Within r2SCAN meta-GGA, Fe substituting for Cu in Cu2CdSnTe4 [I-42m] (1 in 8) is found to have an a-axis length of 6.266 Å, a c lattice constant of 12.40 Å, a doped-site bond distance d_avg, averaged over the 4 nearest neighbours of 2.618 Å and a ΔV/V (per-atom volumes) of 0.644 %.

MgTiZn [P4/nmm] was studied in r2SCAN meta-GGA, where its a-axis length equals 3.182 Å, its c lattice constant equals 10.37 Å, its theoretical density equals 4.352 g/cm³, its average nearest-neighbor distance equals 2.746 Å and its minimum atomic pair distance r_min equals 2.705 Å.

Within r2SCAN meta-GGA, W_Ta (10-fold site) in RuSi₂Ta₂ [C2/m, monoclinic] (substituted fraction x = 1/12) is found to have an a-axis length of 9.813 Å, a cell length b of 3.819 Å, a c lattice constant of 9.045 Å, a doped-site bond distance d_avg, averaged over the 10 nearest neighbours of 2.755 Å and a ΔV/V (per-atom volumes) of -0.512 %.

Within r2SCAN meta-GGA, Rh₆Si₄Y [P6̄m2, hexagonal] is found to have an a-axis length of 6.964 Å and a c lattice constant of 3.765 Å.

Cd_Zn (site 3 of 5) in AgBa₂Zn₇ [P4̄m2, tetragonal] (substituted fraction x = 1/28) was studied in r2SCAN meta-GGA (remark: doubtful: the k-mesh, or the interpolation on it, may be too coarse), where its a-axis length equals 4.560 Å and its c lattice constant equals 10.79 Å.

Within r2SCAN meta-GGA, Cd₃MgO₆Zn₂ [Cm, monoclinic] is found to have an a-axis length of 18.30 Å, a cell length b of 3.402 Å and a c lattice constant of 5.324 Å.

Within r2SCAN meta-GGA, Be_Fe in rhombohedral bismuth ferrite (substituted fraction x = 1/8) is found to have an a-axis length of 5.523 Å, a c lattice constant of 14.11 Å, a doped-site bond distance d_avg, averaged over the 6 nearest neighbours of 2.221 Å and a ΔV/V (per-atom volumes) of -0.235 %.

Al_Ge in GeTi₃ [I4/mmm, tetragonal] (substituted fraction x = 1/9) was studied in r2SCAN meta-GGA, where its a-axis length equals 3.877 Å, its c lattice constant equals 8.580 Å, its doped-site bond distance d_avg, averaged over the 12 nearest neighbours equals 2.850 Å and its ΔV/V (per-atom volumes) equals 0.393 %.

SrNiSn3 [I4mm] was studied in r2SCAN meta-GGA, where its a-axis length equals 4.742 Å and its c lattice constant equals 10.92 Å. In experiments on it, a = 4.74, c = 10.88 Å (single crystal, single-crystal X-ray diffraction).

Within r2SCAN meta-GGA, Al₂AsP [P4̄m2, tetragonal] is found to have an a-axis length of 3.942 Å and a c lattice constant of 11.14 Å.

Within r2SCAN meta-GGA, Sn_Cu in stannite copper zinc germanium sulfide (substituted fraction x = 1/10) is found to have an a-axis length of 5.328 Å, a c lattice constant of 10.87 Å, a doped-site bond distance d_avg, averaged over the 4 nearest neighbours of 2.720 Å and a ΔV/V (per-atom volumes) of 4.197 %.

AlAs₄Ga₅N₂ [Cm, monoclinic] was studied in r2SCAN meta-GGA, where its a-axis length equals 15.97 Å, its cell length b equals 3.743 Å and its c lattice constant equals 7.573 Å.

Bi₃SbTe₆ [P2₁/m, monoclinic] was studied in r2SCAN meta-GGA, where its a-axis length equals 13.17 Å, its cell length b equals 4.375 Å and its c lattice constant equals 13.61 Å.

Na substituting for Co in L10 CoPt [P4/mmm] (1 in 16) was studied in DFT (PBEsol), where its a-axis length equals 2.667 Å, its c lattice constant equals 3.692 Å, its doped-site bond distance d_avg, averaged over the 12 nearest neighbours equals 2.715 Å and its ΔV/V (per-atom volumes) equals 1.348 %.

La3Y3ScSe8 [R-3m] was studied in r2SCAN meta-GGA, where its a-axis length equals 8.240 Å and its c lattice constant equals 20.78 Å.

Within r2SCAN meta-GGA, Hf3PtCu2Zn3 [P31m] is found to have an a-axis length of 6.842 Å and a c lattice constant of 3.595 Å.

Li₂NbO₃ [C2/m, monoclinic] was studied in HSE06 hybrid DFT, where its a-axis length equals 5.207 Å, its cell length b equals 8.790 Å, its c lattice constant equals 5.234 Å, its theoretical density equals 4.515 g/cm³, its average nearest-neighbor distance equals 2.006 Å and its conventional unit cell angle β equals 108.1 °.

Within r2SCAN meta-GGA, Ga_Zn in Ir₂PdSc₄Zn [R3̄m, rhombohedral] (substituted fraction x = 1/4) is found to have an a-axis length of 4.603 Å, a c lattice constant of 22.59 Å, a doped-site bond distance d_avg, averaged over the 8 nearest neighbours of 2.841 Å and a ΔV/V (per-atom volumes) of 0.222 %.

C₄RuSr₃ [C2/m, monoclinic] was studied in r2SCAN meta-GGA, where its a-axis length equals 16.50 Å, its cell length b equals 3.812 Å, its c lattice constant equals 4.840 Å, its theoretical density equals 4.587 g/cm³, its average nearest-neighbor distance equals 1.928 Å and its conventional unit cell angle β equals 101.5 °.

Hf_Mo in Mo₂RhTi₂ [I4/mmm, tetragonal] (substituted fraction x = 1/10) was studied in r2SCAN meta-GGA, where its a-axis length equals 3.130 Å, its c lattice constant equals 15.79 Å, its doped-site bond distance d_avg, averaged over the 8 nearest neighbours equals 2.766 Å and its ΔV/V (per-atom volumes) equals 1.286 %.

Within r2SCAN meta-GGA, AlCo₂NiPt₂ [C2/m, monoclinic] is found to have an a-axis length of 8.537 Å, a cell length b of 3.804 Å, a c lattice constant of 5.248 Å, a theoretical density of 12.66 g/cm³, an average nearest-neighbor distance of 2.540 Å and a conventional unit cell angle β of 113.9 °.

Within r2SCAN meta-GGA, CuGa₂MnRh₂Ti₂ [P4̄m2, tetragonal] is found to have an a-axis length of 4.211 Å and a c lattice constant of 6.067 Å.

I substituting for Te (site 2 of 2) in Cu2CdSnSTe3 [Cm] (1 in 12) was studied in r2SCAN meta-GGA, where its a-axis length equals 8.592 Å, its cell length b equals 8.603 Å, its c lattice constant equals 7.432 Å, its doped-site bond distance d_avg, averaged over the 4 nearest neighbours equals 2.889 Å and its ΔV/V (per-atom volumes) equals 1.139 %.

Within DFT (PBEsol), Sc_Ta in Co₂CuTa [Fm3̄m, cubic] (substituted fraction x = 1/8) is found to have an a-axis length of 5.779 Å, a doped-site bond distance d_avg, averaged over the 8 nearest neighbours of 2.538 Å and a ΔV/V (per-atom volumes) of 0.361 %.

BaLa5S8 [I-4] was studied in r2SCAN meta-GGA, where its a-axis length equals 8.878 Å and its c lattice constant equals 8.816 Å.

Within HSE06 hybrid DFT, Ba₅S₆Sn [C2/m, monoclinic] is found to have an a-axis length of 7.743 Å, a cell length b of 13.41 Å, a c lattice constant of 7.736 Å, a theoretical density of 4.376 g/cm³, an average nearest-neighbor distance of 3.105 Å and a conventional unit cell angle β of 109.5 °.

Bi_Ti in magnesium dititanate (MgTi₂O₅) [C2/c, monoclinic] (substituted fraction x = 1/12) was studied in HSE06 hybrid DFT, where its a-axis length equals 10.09 Å, its cell length b equals 5.155 Å, its c lattice constant equals 7.038 Å, its doped-site bond distance d_avg, averaged over the 5 nearest neighbours equals 2.152 Å and its ΔV/V (per-atom volumes) equals 2.565 %.

Ir_Sn in stannite CZTSe (substituted fraction x = 1/4) was studied in r2SCAN meta-GGA, where its a-axis length equals 5.677 Å, its c lattice constant equals 11.26 Å, its doped-site bond distance d_avg, averaged over the 4 nearest neighbours equals 2.395 Å and its ΔV/V (per-atom volumes) equals -1.941 %.

Within r2SCAN meta-GGA, Cu_Pd (site 2 of 3) in AgLa₂Pd₄Si₃ [P4̄m2, tetragonal] (substituted fraction x = 1/16) is found to have an a-axis length of 4.333 Å, a c lattice constant of 10.09 Å, a doped-site bond distance d_avg, averaged over the 4 nearest neighbours of 2.439 Å and a ΔV/V (per-atom volumes) of -0.382 %.

LuN₂Y [P3̄m1, trigonal] was studied in r2SCAN meta-GGA, where its a-axis length equals 3.411 Å and its c lattice constant equals 16.71 Å.

Within DFT (PBEsol), As substituting for O (5-fold site) in LaVO3 [Pnma] (1 in 24) (remark: not the ground state) is found to have an a-axis length of 5.597 Å, a cell length b of 7.747 Å, a c lattice constant of 5.598 Å, a doped-site bond distance d_avg, averaged over the 2 nearest neighbours of 2.300 Å and a ΔV/V (per-atom volumes) of 3.523 %.

Al_Zn (next to 4 Se) in HgSe₂TeZn₂ [P3m1, trigonal] (substituted fraction x = 1/8) was studied in r2SCAN meta-GGA, where its a-axis length equals 4.255 Å, its c lattice constant equals 10.44 Å, its doped-site bond distance d_avg, averaged over the 4 nearest neighbours equals 2.476 Å and its ΔV/V (per-atom volumes) equals 1.852 %.